Simulation summary

demicheleite-(Br) (BiBrS) [Pnma] by r2SCAN+rVV10 → strongest Raman mode frequency 292 cm⁻¹, scattering efficiency S of the strongest band at Raman shifts above 50 cm⁻¹ 3215.3 10⁻⁹ per cm and steradian, total Raman scattering efficiency above 50 cm⁻¹ (excluding LO modes) 11615.7 10⁻⁹ per cm and steradian, area fraction of the most intense Raman band among all bands above 50 cm⁻¹ (excluding longitudinal modes) 28 %, ω_max(Γ) without LO-TO splitting 297 cm⁻¹ [expt.: highest zone-centre phonon 287 cm⁻¹ (at room temperature, by Raman spectroscopy, on crystals)]
AsBiCa₄I₂ [R-3m] by r2SCAN+rVV10 → strongest Raman mode frequency 212 cm⁻¹, scattering efficiency S of the strongest band at Raman shifts above 50 cm⁻¹ 3322.6 10⁻⁹ per cm and steradian, total Raman scattering efficiency above 50 cm⁻¹ (excluding LO modes) 4237.8 10⁻⁹ per cm and steradian, area fraction of the most intense Raman band among all bands above 50 cm⁻¹ (excluding longitudinal modes) 78 %, ω_max(Γ) without LO-TO splitting 223 cm⁻¹
Ba₂NiO₆Pt [P-3m1] by r2SCAN+U → strongest Raman mode frequency 497 cm⁻¹, scattering efficiency S of the strongest band at Raman shifts above 50 cm⁻¹ 1931.2 10⁻⁹ per cm and steradian, total Raman scattering efficiency above 50 cm⁻¹ (excluding LO modes) 4879.3 10⁻⁹ per cm and steradian, area fraction of the most intense Raman band among all bands above 50 cm⁻¹ (excluding longitudinal modes) 40 %, ω_max(Γ) without LO-TO splitting 635 cm⁻¹
marcasite-type FeSe₂ by r2SCAN+rVV10 → strongest Raman mode frequency 197 cm⁻¹, scattering efficiency S of the strongest band at Raman shifts above 50 cm⁻¹ 38479.4 10⁻⁹ per cm and steradian, total Raman scattering efficiency above 50 cm⁻¹ (excluding LO modes) 45916.8 10⁻⁹ per cm and steradian, area fraction of the most intense Raman band among all bands above 50 cm⁻¹ (excluding longitudinal modes) 84 %, ω_max(Γ) without LO-TO splitting 324 cm⁻¹
I₂Sn [Pnma] by r2SCAN+rVV10 → strongest Raman mode frequency 117 cm⁻¹, scattering efficiency S of the strongest band at Raman shifts above 50 cm⁻¹ 3794.7 10⁻⁹ per cm and steradian, total Raman scattering efficiency above 50 cm⁻¹ (excluding LO modes) 10035.2 10⁻⁹ per cm and steradian, area fraction of the most intense Raman band among all bands above 50 cm⁻¹ (excluding longitudinal modes) 38 %
ClCoF₃K [P4bm] by r2SCAN+rVV10 → strongest Raman mode frequency 385 cm⁻¹, scattering efficiency S of the strongest band at Raman shifts above 50 cm⁻¹ 617.6 10⁻⁹ per cm and steradian, total Raman scattering efficiency above 50 cm⁻¹ (excluding LO modes) 2258.0 10⁻⁹ per cm and steradian, area fraction of the most intense Raman band among all bands above 50 cm⁻¹ (excluding longitudinal modes) 27 %, ω_max(Γ) without LO-TO splitting 586 cm⁻¹
BrF₃ [P2₁2₁2₁] by r2SCAN+rVV10 → strongest Raman mode frequency 619 cm⁻¹, scattering efficiency S of the strongest band at Raman shifts above 50 cm⁻¹ 498.3 10⁻⁹ per cm and steradian, total Raman scattering efficiency above 50 cm⁻¹ (excluding LO modes) 1664.4 10⁻⁹ per cm and steradian, area fraction of the most intense Raman band among all bands above 50 cm⁻¹ (excluding longitudinal modes) 30 %, ω_max(Γ) without LO-TO splitting 623 cm⁻¹